## PdNiGeSi(001) surface (P2₁), 5.6 Å film
r²SCAN results
calculated bandgap energy: 0.00 eV

## GaAlNAs (P3m1)
MACE-MPA-0 (machine-learned potential) results
average volume per atom: 16.7 Å³/atom

## cubic BaSnO3 (Pm-3m)
PBE+D3(BJ) results
average volume per atom: 14.7 Å³/atom
experimental value: volume 13.87 Å³/atom (diffraction)

## Cd₃SSeTe(100) surface (Imm2), 4.4 Å film
GGA-PBEsol results
calculated bandgap energy: 1.59 eV

## Sc₅InN₆(100) surface (C2/m), 14.3 Å film
HSE03 results
calculated minimum direct band gap: 0.988 eV

## BaSr₃Zr₂O₈ (Amm2)
GGA-PBEsol results
average volume per atom: 15.6 Å³/atom

## In2Ga2SSe3 (P3m1), Hg substituting for Ga (next to 1 Ga and 3 Se), 1 in 8
PET-OMat-S+D3(BJ) (machine-learned potential) results
substitution energy: 1.19 eV

## SnGeS₂Se₂ (P2₁/m)
PBE+D3(BJ) results
bulk modulus K: 37 GPa

## GaAlAsSb(112̄0) surface (P3m1), 6.3 Å film
HSE06@PBE results
calculated minimum direct band gap: 1.490 eV

## MgCd₄HgSeS₅ (Cm)
AM05 results
electron band mass: 0.13 m_0

## Cd2Ti3O8 (R-3m)
MACE-MPA-0 (machine-learned potential) results
enthalpy of formation: -2.52 eV atom⁻¹

## Cu (Fm-3m), (311) surface, 17.0 Å film
LDA results
DOS within ~0.2 eV of E_F: 0.288 states/eV per atom